Computed values

formula, symmetry, case, experimental value, method, remark, V/N [Å3/atom]
ZrCoKF₇, "Cmcm, #63", -, -, PBE+U, -, 14.7
Ga₈Te₂Se₅S, "P3m1, #156", -1.5% [112̄0] uniaxial strain, -, PBE+D3(BJ), -, 25.3
PdCo₂Si₆, "P3̄m1, #164", -, -, PBEsol, -, 13.5
NiMnAsBr, "P3m1, #156", at 4 gigapascals, -, PBEsol, -, 16.0
rhombohedral perovskite lanthanum gallate, -, -, volume 11.91 Å³/atom (diffraction), PBE+D3, -, 12.1
cuprite cuprous oxide, -, +1.2% equibiaxial strain in (001), unstrained Cu2O (Pn-3m): volume 12.97 Å³/atom (diffraction), PBEsol, -, 12.6
B1 indium nitride, -, -, InN (P63mc): volume 15.39 Å³/atom (diffraction), AM05, -, 12.5
GeSi₃C₃Sn, "P3m1, #156", at 3 gigapascals, -, GFN1-xTB (tight binding), -, 13.8
Pb₂BiLiO₆, "R3, #146", -, -, vdW-DF-C09, -, 14.2
Ti₃SrBa₂O₉, "P3m1, #156", -1% [11̄00] uniaxial strain, -, rigid-ion Morse (force field), doubtful, 12.5
AlAs (aluminum arsenide), -, -, volume 22.67 Å³/atom (diffraction), LDA, -, 22.6
In₃P₂As, "I4̄m2, #119", -1.6% equibiaxial strain in (100), -, PBEsol, -, 25.8
δ1-molybdenum mononitride, -, -, MoN (P63mc): volume 10.01 Å³/atom (diffraction), LDA, -, 9.8
Zn₈Cr₄Tm, "I4/mmm, #139", -, -, PBE, -, 15.3
ScTlTe₂, "P4/mmm, #123", -, -, PET-OMat-S (machine-learned potential), -, 28.1
CdS (cadmium sulfide), "P6₃mc, #186", at 0.5 gigapascals, CdS (F-43m) at ambient pressure: volume 24.81 Å³/atom (diffraction), RPBE, -, 26.9
Ta₂LiNaO₆, "R3, #146", -, -, PBE, -, 11.6
cubic lanthanum titanium trioxide, "Pm3̄m, #221", -, volume 12.05 Å³/atom (diffraction), r2SCAN, -, 12.2
HfSiO₄ (hafnium silicate), "F4̄3m, #216", -, HfSiO4 (I41/amd): volume 10.73 Å³/atom (diffraction), PBE+D3(BJ), -, 23.3
CuSn₂, "Fm3̄m, #225", -, -, MS2, -, 21.5
AlBNAs, "Pmm2, #25", at 8 gigapascals, -, LDA, -, 11.2
PbOSe, P213, -, -, PBE, -, 20.7
W₃NbC₂N₂, "Pmm2, #25", +2% equibiaxial strain in (001), -, PBEsol, -, 10.7
Zr₂HfN₃, "C2/m, #12", -2% [001] uniaxial strain, -, PBEsol, -, 11.5
MgP₂O₆ (magnesium metaphosphate), "C2/c, #15", -, -, MACE-MPA-0 (machine-learned potential), -, 11.7
ZnO (zinc oxide), -, -0.8% equibiaxial strain in (0001), "unstrained ZnO (P63mc): volume 11.90 Å³/atom (293 K, diffraction)", Tersoff (force field), -, 11.7
SnGe₅N₈, "Pm, #6", -1.2% equibiaxial strain in (001), -, PBEsol, -, 12.8
Pb₂ZrTiO₆ (PZT 50/50), "P4/mmm, #123", at 10 gigapascals, -, PBE, -, 12.9
Ga₂NSb, "R3m, #160", -, -, PBE, -, 19.8
HfZrO₄ (HZO), "Pban, #50", -, -, PBEsol, -, 10.9
AlGaSb₂, "R3m, #160", -, -, PBE, -, 30.2
Sn₂In₃CuAg₂, "Pm, #6", -, -, PET-OMAD-S (machine-learned potential), -, 21.8